Calculated properties

formula; space group; system; observed; functional; remark; calculated band gap Eg [eV]
hexagonal LaAg3Zn2; P6/mmm, No. 191; -; -; BEEF-vdW; -; 0.00
tetragonal ScCdAg2; P4mm, No. 99; -; -; LDA; -; 0.00
tetragonal AgCuCdGeS4; I-4, No. 82; -; -; HSE06; -; 1.55
Ag2B; Pnnm; on the lattice of Pt2B; -; HSE12; -; 0.00
orthorhombic MoNiAl; Imma, No. 74; -; -; LDA; -; 0.00
tetragonal CaPt2BP; I4mm, No. 107; -; -; MS-B86bl; -; 0.00
tetragonal Sn5S4Se; I4/mmm, No. 139; -; SnS0.8Se0.2 (alloy, orthorhombic, Pnma): smallest direct gap = 1.2 eV (film, UV-Vis transmission); HISS; doubtful: the k-points may have missed a band edge, or a crossing of bands; 0.15
Mg2GeO4; Imma; at 16 GPa; Mg2GeO4 (spinel, Fd-3m): optical gap = 5.1 eV (film, spectroscopic ellipsometry); SCAN0; -; 6.41
orthorhombic Mg2Ni4AsP3; Amm2, No. 38; shear strain of +1.8% between the [100] and [001] directions; -; v2-sregTM; -; 0.00
monoclinic Tl2HSBr; P21/m, No. 11; +2% uniaxial deformation along [100]; -; RS-DDH; -; 2.72
CsGaSe2-mC16; C2/c; on the lattice of CsAlSe2; -; HSEsol; -; 3.42
monoclinic HfNb2TiC4; P2/m, No. 10; -; -; HSE06; -; 0.00
tetragonal LuScAs2O8; I-4m2, No. 119; shear strain of +3% between the [001] and [100] directions; -; HSE06; -; 5.94
HfFeS2; P-31m; -; -; r2SCAN; not the ground state; 0.00
AgAlS2; P3m1; +0.75% biaxial strain in the (11-20) plane; unstrained AgAlS2 (I-42d): band gap = 3.13 eV (single crystal, room-temperature gap); DD-RSH-CAM; -; 3.02
orthorhombic Sc2ZrMg; Pmm2, No. 25; -; -; HISS; -; 0.00
tetragonal MgSc3Cu2; P4/mmm, No. 123; -; -; HISS+SOC; -; 0.00
hexagonal PtCu; P63/mmc, No. 194; -; -; HSE12; -; 0.00
orthorhombic CaInCl3; Cmcm, No. 63; -; -; DD-PBE0; -; 5.15
monoclinic B2SiGe3P2; C2, No. 5; -; -; PBEsol; -; 0.33
rhombohedral K4AgCl5; R-3m, No. 166; -; -; HSE06; -; 4.45
cubic MgAu4Sn; F-43m, No. 216; -; -; HISS+SOC; -; 0.00
SnMn2S6; P-3m1; on the lattice of TiMn2S6; -; HSE06; -; 0.40
tetragonal Sr2CaBN3; P4/mmm, No. 123; -; -; r2SCAN; -; 1.22